Simulation summary

crystal & symmetry & case & method & remark & result & observed \\
\hline
Mn2GaGe & I4mm & - & AM05 & doubtful: it includes the strain energy of another functional's geometry & formation energy 0.12 eV atom⁻¹ & - \\
Ac3 H3 Li1 Na2 Sb3 & R32 & - & PBEsol & doubtful & εs 22.9 & - \\
ordered In0.25Al0.5Ga0.25As0.25Sb0.75 & Pm & - & SCAN0 & - & V/N 28.2 Å³/atom & - \\
Ba6 Ca3 Mg1 Sr2 & Imm2 & +1.5% axial strain in the [100] direction & PBEsol & - & wavenumber of the lowest-lying optical phonon at the Brillouin zone centre (negative if imaginary) 20.06 cm^-1 & - \\
ordered AuGaS1.5Se0.5 & C2 & - & PET-OMAD-S (machine-learned potential) & - & wavenumber of the lowest-lying optical phonon at the Brillouin zone centre (negative if imaginary) -25.15 cm^-1 & - \\
Mo1 V3 & Fm-3m & - & M11-L & - & density of states N(E) averaged over approximately EF ± 0.2 eV 1.377 states/eV per atom; average Fermi velocity 4.148 10⁵ m/s & - \\
Mg2Hg2Se3S & Pm & - & PBEsol & - & average electron effective mass 0.09 m₀ & - \\
sphalerite-type CdTe & - & P = 3 GPa & LDA & - & computed direct gap Eg,dir 0.816 eV & CdTe (F-43m) at ambient pressure: band gap 1.51 eV (single crystal, 300 K, optical absorption) \\
Rb2AuH5 & I4mm & +3.6% biaxial strain in the (001) plane & LMBJ & - & computed Eg 2.84 eV & - \\
Au1 Cu1 Lu2 & Fm-3m & - & r²SCAN & - & formation energy -0.61 eV atom⁻¹ & - \\
Ir2 Ru1 W1 & Ama2 & - & PBEsol & - & K0 376 GPa & - \\
Co4Al3Ge & P4/mmm & - & PBEsol+SOC & - & magnetic moment per atom 0.16 Bohr magnetons per atom & - \\
Cu2 S2 Se2 Si1 Zn1 & Fmm2 & P = 2 GPa & r²SCAN & - & wavenumber of the lowest-lying optical phonon at the Brillouin zone centre (negative if imaginary) 70.32 cm^-1 & - \\
NiRhCu8 & P2/m & - & PET-OMat-S (machine-learned potential) & - & transverse acoustic velocity vT in polycrystalline form 2.526 km s⁻¹; Debye temperature (elastic) 368.9 K & - \\
Cu1 Rh1 Si2 Zr1 & I-4m2 & - & HSE06 & - & density of states N(E) averaged over approximately EF ± 0.2 eV 0.331 states/eV per atom & - \\
Mo4 Nb1 W1 & P-3m1 & - & HISS & - & K0 286 GPa & - \\
Ba3 O9 Sc4 & R-3 & - & r2SCAN+rVV10 & - & computed direct gap Eg,dir 4.227 eV & - \\
C1 Cs1 F1 O3 Sn1 & P-6m2 & - & HSE06+BSE & - & n_BSE(589 nm) 2.212 & - \\
F6 Fe1 V1 & Fm-3m & lattice fixed to that of FeNbF6 & HLE17 & doubtful: the cells may be in different spin or electronic states, so their differences needn't come from the stated change & magnetic moment per atom 0.84 Bohr magnetons per atom & - \\
Al5 As6 In1 & P3m1 & - & LDA & - & computed direct gap Eg,dir 0.927 eV & - \\
Ga1 Ta3 & P4/mmm & - & GAM & doubtful & average Fermi velocity 3.809 10⁵ m/s & - \\
O4 Pb3 & P2_1/c & lattice fixed to that of Sn3O4 & r2SCAN+rVV10 & - & wavenumber of the lowest-lying optical phonon at the Brillouin zone centre (negative if imaginary) 58.39 cm^-1 & - \\
Al1 In1 Mg1 S4 & I-4 & - & r2SCAN+D4 & doubtful & hole effective mass mh* harmonically averaged over directions 1.635 m₀ & - \\
Mo1 V4 & R-3m & P = 16 GPa & r2SCAN+SOC & - & density of states N(E) averaged over approximately EF ± 0.2 eV 1.239 states/eV per atom & - \\
Bi2 Ge1 Se4 & R-3m & P = 0.5 GPa & GFN1-xTB (tight binding) & without LO-TO splitting & top zone-centre optical mode 213 cm^-1 & - \\
TeBr3 & Cm & - & r²SCAN & - & computed direct gap Eg,dir 2.398 eV & - \\
ordered MgScMo0.5W0.5O4 & C2/m & +1.5% axial strain in the [010] direction & PBEsol & not the ground state & magnetic moment per atom 0.00 Bohr magnetons per atom & - \\
BaSrCuAs2 & Cmc21 & - & AM05 & - & density of states N(E) averaged over approximately EF ± 0.2 eV 0.631 states/eV per atom & - \\
Zr2MoAg & P4/mmm & - & r²SCAN & - & mass per unit volume 8.249 g/cm³; avg. NN distance rNN 2.897 Å; lattice constant a 3.399 Å; unit-cell parameter c 6.732 Å; mean bond length between the Ag site and its 14 nearest neighbours 3.174 Å & - \\
Al1 Li1 O6 Si2 & C222 & - & HSE06 & - & lattice constant a 5.239 Å; unit-cell edge length b 9.079 Å; unit-cell parameter c 5.476 Å; mass per unit volume 2.373 g/cm³; avg. NN distance rNN 1.662 Å & Al1 Li1 O6 Si2 (spodumene, C2/c): density 3.15 g/cm³ (specific gravity) \\
GaAsSe4 & P-42c & - & HSE06+D3 & - & mass per unit volume 4.322 g/cm³; avg. NN distance rNN 2.353 Å; lattice constant a 6.250 Å; unit-cell parameter c 9.059 Å; mean bond length between the As site and its 4 nearest neighbours 2.340 Å & - \\
PdNiCuIn & P-1 & - & r²SCAN & - & V/N 14.1 Å³/atom & - \\